Calculated properties

| Formula | Symmetry | System | measured | Theory | Remark | Result |
|---|---|---|---|---|---|---|
| trigonal Zn2NCl | P3m1 | +1% isotropic strain within the (0001) plane | - | PBE+D3(BJ) | - | volume per atom 16.9 Å³/atom |
| tetragonal cadmium tin nitride | P-4m2 | - | - | PBE+D3 | doubtful | shear modulus (VRH average) 46.73 GPa; Young's modulus (Voigt–Reuss–Hill average) 123.0 GPa; elastic stiffness coefficient c11 195.4 GPa; elastic stiffness coefficient c12 42.28 GPa; elastic stiffness coefficient c13 89.68 GPa; elastic stiffness coefficient c33 169.7 GPa |
| trigonal ZrMoN2 | P-3m1 | - | - | LDA | - | average band velocity magnitude at E_F 3.372 10⁵ m/s |
| monoclinic indium digermanate | - | 10 GPa | In2Ge2O7 (C2/m): a = 6.647, b = 8.773, c = 4.918 Å (300 K, X-ray diffraction, on the paper's own axes) | PBEsol | - | lattice parameter along the a axis 6.588 angstrom; b lattice parameter 8.481 angstrom; cell parameter along the c axis 4.863 angstrom; calculated density 6.052 g/cc; mean nearest-neighbor separation 1.799 angstrom; minimum first-shell distance around Ge 1.721 angstrom |